Task: estimate the r2SCAN result for MoGeSi (space group I4mm).
Answer: DOS within ~0.2 eV of E_F 0.093 states/eV per atom

Task: estimate the PBEsol result for the (11-20) surface of RhCo (space group P-6m2) (6.5 Å film).
Answer: net magnetization 1.30 μ_B/atom

Task: estimate the PBE result for the (111) surface plane of Tl (space group Im-3m) (5.7 Å film).
Answer: average nearest-neighbor distance 3.352 angstrom, extent of the slab's atomic coordinates along the surface normal 4.060 angstrom and closest atom–atom distance 3.307 angstrom

Q: What does PBE give for the (11-20) surface plane of GeSiCSn (space group R3m) (5.7 Å film)?
A: The surface energy γ is 1.08 J/m^2.

Q: What does HSE06@PBE give for matlockite-type SrFCl (space group P4/nmm)?
A: The calculated E_gap is 7.31 eV.

Task: estimate the HSE06@PBE result for the (100) surface plane of ordered Ga0.2Al0.8P (space group I-4) (4.3 Å film).
Answer: E_vac − E_CBM 4.92 eV

Task: estimate the RPBE result for the (110) surface plane of WGeSi (space group I4mm) (7.0 Å film).
Answer: work function Φ 4.42 eV

Task: estimate the PBE result for a neutral Na vacancy in NaCd3 (space group Fm-3m) (32-atom cell, Cd-rich).
Answer: defect formation energy 0.04 eV

Task: estimate the MACE-MPA-0 (machine-learned potential) result for gallium substituting for carbon (site 2 of 2) in GeC3O8 (space group C2) (1 in 6).
Answer: substitution energy E_sub -2.81 eV

Task: estimate the PBEsol result for the (010) surface plane of C54 TiSi2 (space group Fddd) (12.3 Å film).
Answer: DOS within ~0.2 eV of E_F 0.505 states/eV per atom

Q: What does PBEsol give for the (100) surface plane of orthorhombic PtSi (8.4 Å film)?
A: The average nearest-neighbor distance is 2.390 angstrom, the extent of the slab's atomic coordinates along the surface normal is 7.336 angstrom and the closest atom–atom distance is 2.352 angstrom.

Q: What does r2SCAN give for neutral hydrogen in an interstitial position in Bi2Ru2O7 (space group I41/amd) (44-atom cell, from the pure elements) (remark: doubtful)?
A: The defect formation energy is 0.31 eV.

Task: estimate the r2SCAN+D3(BJ)-ATM result for L10 PdPt.
Answer: DOS within ~0.2 eV of E_F 1.709 states/eV per atom and Fermi-surface average of v_F 3.464 10⁵ m/s

Task: estimate the vdW-DF2 result for Cd5Zn2S7 (space group R3m).
Answer: formation energy per atom -0.96 eV per atom

When In (I4/mmm) is measured, the work function is 4.1 eV.
Q: What does PBE give for the (110) surface plane of bcc In (16.2 Å film)?
A: The work function Φ is 3.91 eV.

Task: estimate the RPBE result for the (111) surface plane of W (15.6 Å film).
Answer: Fermi-level density of states 0.414 states/eV per atom

Task: estimate the r2SCAN result for the (010) surface plane of monoclinic NaOH (space group P21/m) (15.2 Å film).
Answer: ionisation energy 4.20 eV

Task: estimate the PBE result for Sc3Ga2AlN6 (space group P3m1).
Answer: calculated largest E_g near the Fermi energy 2.550 eV and calculated E_LUMO − E_HOMO 2.550 eV

As measured, PtSn4 (orthorhombic PtSn4, Ccce) has a work function of 4.7 eV (film, (010) face, photoemission secondary electron cut-off).
Task: estimate the PBE result for the (001) surface plane of PtSn4 (space group Ccce) (6.4 Å film).
Answer: work function Φ 4.01 eV

Task: estimate the PBE result for F substituting for O (4-fold site) in M'-YTaO4 (space group P2/c) (1 in 16).
Answer: a 5.181 angstrom, cell parameter along the b axis 5.539 angstrom, unit cell dimension c 5.342 angstrom, mean dopant–nearest-neighbour distance 2.178 angstrom and atomic volume change ΔΩ/Ω_0 0.889 %

Task: estimate the LDA result for nitrogen substituting for oxygen in Al6O (space group R-3m) (1 in 4) (remark: doubtful).
Answer: total spin moment per cell 0.001 μ_B and maximum local spin moment 0.000 μ_B

Task: estimate the PBE result for the (10-10) surface plane of MgGeN2 (space group R-3m) (5.1 Å film).
Answer: work function Φ 3.53 eV

Q: What does PBE give for the (010) surface plane of WMoGe2Si2 (space group Cm) (8.2 Å film)?
A: The DOS within ~0.2 eV of E_F is 0.623 states/eV per atom.

As measured, H2CdO2 (P-3m1) has a band gap of 4.45 eV (nanostructure, 40 nm, optical absorption).
Q: What does HSE06 give for a neutral native oxygen interstitial in β-H2CdO2 (under -1.6% of biaxial strain in the (0001) plane (on the ordered crystal's own axes), 45-atom cell)?
A: The calculated largest E_g near the Fermi energy is 3.207 eV and the calculated E_LUMO − E_HOMO is 3.207 eV.

Task: estimate the PBEsol result for the (110) surface plane of KIn3 (space group Fm-3m) (8.0 Å film).
Answer: work function Φ 2.97 eV

Experiment gives bulk Te (P3121) a band gap of 0.33 eV.
Task: estimate the LDA result for the (001) surface plane of Te (space group Pm-3m) (6.4 Å film).
Answer: calculated E_gap 0.00 eV

Q: What does SCAN give for the (110) surface plane of ordered Sn0.5Ge0.5Se (space group Cmc21) (12.5 Å film) (remark: doubtful: it includes the strain energy of another functional's geometry)?
A: The surface energy γ is 0.16 J/m^2.

Task: estimate the LDA result for the (11-20) surface plane of RbAsF6 (space group R-3) (3.8 Å film) (remark: doubtful: it includes the strain energy of another functional's geometry).
Answer: surface energy γ 0.33 J/m^2

Task: estimate the r2SCAN result for HfTa2Si6 (space group C222).
Answer: formation energy per atom -0.47 eV per atom

Q: What does PBEsol give for the (110) surface plane of tetrataenite (NiFe) (5.3 Å film)?
A: The net magnetization is 1.74 μ_B/atom.

Task: estimate the PBEsol result for Zn2ZrTiO6 (space group C2/m).
Answer: calculated E_gap 2.27 eV

Task: estimate the RPBE result for fluorine substituting for oxygen in ZrO2 (space group P42/nmc) (1 in 16) (remark: doubtful: it includes the strain energy of another functional's geometry).
Answer: substitution energy E_sub 1.44 eV